* Na2TiNiH6 (P4/mmm): DFT (PBEsol) (remark: the magnetic order is undecided) magnetic moment 0.0 μB/atom
* Hg2ISr2 (No. 194): phonons alone in PBEsol, at 300 K mean free path of electrons at 300 K 4.7 nm
* Li5Nb5O24W3 (No. 146): DD-r2SCANH with spin-orbit coupling theoretical band gap 5.0 eV
* spinel cadmium aluminum selenide: HSE06 hybrid DFT theoretical band gap 2.5 eV [measured: CdAl2Se4 (I-4): optical gap = 2.95 eV (assuming a direct transition, at room temperature, by optical transmittance and reflectance, on a single crystal)]
* IrSbAs (P21/c): r2SCAN meta-GGA electronic permittivity 18.97, lowest optical vibration 91 cm⁻¹, highest vibration at Γ, with the longitudinal shift 291 cm⁻¹, largest principal refractive index 4.55, mean Born charge of Ir -5.47 e
* CaGe2Ni2 (No. 139): r2SCAN, from the optical spectrum plasma energy of the free electrons 5.34 eV
* In3Ni2 (No. 164): DFT (PBEsol) volume 17 Å³/atom [measured: volume = 17.65 Å³/atom (diffraction)]
* CdHg (No. 123): r2SCAN meta-GGA volume 23 Å³/atom
* Ba2O(O2) (P4mm): r2SCAN meta-GGA magnetic moment 0.0 μB/atom
* NaAuTe2 (P4/mbm): r2SCAN, of the electrons alone, at long wavelengths birefringence 1.326, refractive index 3.480
* BeK4P2 (No. 166): HSE06 hybrid DFT theoretical band gap 1.9 eV
* CaCd2P2 (No. 164): r2SCAN meta-GGA density 4.84 g/cm³, cohesive energy 2.92 eV/atom [measured: density = 4.87 g/cm³ (CaAl2Si2 type, X-ray density, X-ray diffraction)]